First-principles data

[diffusion Monte Carlo on cohesion (with LDA's fixed nodes, against r2SCAN)] β-Zr2N2S: ΔE_coh (DMC − DFT) = 0.17 eV atom⁻¹
[DFT-r2SCAN] Rh7Pt2 (space group P-31m): ΔHf = -0.01 eV atom⁻¹
[DFT-r2SCAN] ZnSn(BO3)2 (space group R-3): bulk modulus = 170 GPa
[the RPA on the volume (on PBEsol's orbitals)] sodium orthogermanate (space group P-1): V0 (RPA) = 13.57 Å³ per atom
[DFT-r2SCAN] TiAuAl(10-12) slab (space group P6_3/mmc): surface energy σ = 1.52 J m⁻²
[r2SCAN+rVV10] cubic boron monoarsenide (space group F-43m): cell volume per atom = 13.6 Å³ per atom; vs experiment: volume 13.63 Å³/atom (diffraction)
[DFT-r2SCAN] SrAg3Sb2 (space group P-3m1): magnetic moment = 0.00 μB per atom
[the RPA on formation and cohesion (on r2SCAN's orbitals)] α-diarsenic tritelluride: RPA formation energy = 0.00 eV atom⁻¹, cohesive energy in the random-phase approximation = 2.46 eV atom⁻¹; vs experiment: formation enthalpy -38 kJ/mol, cohesive energy 2.64 eV per atom (heats of formation)
[DFT-r2SCAN] Al2VO5 (space group Cmcm), bands: r2scan: energy width W of the d bands nearest the Fermi level = 2.20 eV, largest hopping integral in the frontier d bands = 0.375 eV, energy spread of the frontier d-orbital levels = 0.70 eV
[DFT-r2SCAN] Ir3Si2 (space group P-3m1), (10-11) surface: work function φ = 5.09 eV
[DFT-r2SCAN] Ti3Mn2In (space group P4/mmm): magnetic moment = 0.00 μB per atom
[r2SCAN+rVV10] Ca3SnSe4(112) slab (space group P4/mmm): surface energy σ = 0.61 J m⁻²
[DFT-r2SCAN] CaPdSn3 (space group I4mm), treated as non-magnetic: bulk modulus = 66 GPa
[DFT-r2SCAN] Fe6AlGe (space group P4/mmm): μ_0M (r2SCAN) = 1.77 T
[DFT-r2SCAN] Ag6NiF12 (space group R-3): magnetic moment = 0.11 μB per atom
[DFT-HSE06] tetragonal zircon bismuth vanadium tetraoxide: calculated lowest direct bandgap = 3.74 eV
[r2SCAN+rVV10] RbMnVO4 (space group P6_3): shear modulus G = 12 GPa, modulus of elasticity = 33 GPa
[DFT-r2SCAN] BaTe2O6 (space group Cmcm): magnetic moment = 0.00 μB per atom
[DFT-r2SCAN] RaMn2Sb2 (space group P-3m1): ΔHf = -0.63 eV atom⁻¹
[r2SCAN+DMFT at 600 K with a fixed double counting, paramagnetic] Mn2ZnGa (space group I4/mmm), double counting: fixed, bands: r2scan, kelvin: 600: DMFT bandgap Eg in the PM phase = 0.0 eV, maximum persistent local magnetic moment along one axis in the paramagnetic state (DMFT) = 2.93 μ_B, maximum instantaneous local moment along a single axis (DMFT) = 3.23 μ_B
[diffusion Monte Carlo on cohesion (with LDA's fixed nodes, against r2SCAN)] α'-distrontium silicate (space group Pnma): ΔE_coh (DMC − DFT) = -0.06 eV atom⁻¹
[DFT-r2SCAN] Ti3Si2(211) slab (space group P4/mbm): work function φ = 4.02 eV
[r2SCAN+DMFT at 600 K with a fixed double counting, paramagnetic] MgMnGe (space group P4/nmm): DMFT bandgap Eg in the PM phase = 0.0 eV
[G0W0@r2SCAN (with r2SCAN's spin-orbit coupling added)] PbSb2O6-type CaSb2O6 (space group P-31m): calculated Eg^dir (G0W0+SOC) = 5.93 eV, calculated ΔEg (direct minus fundamental, SOC-corrected G0W0) = 0.33 eV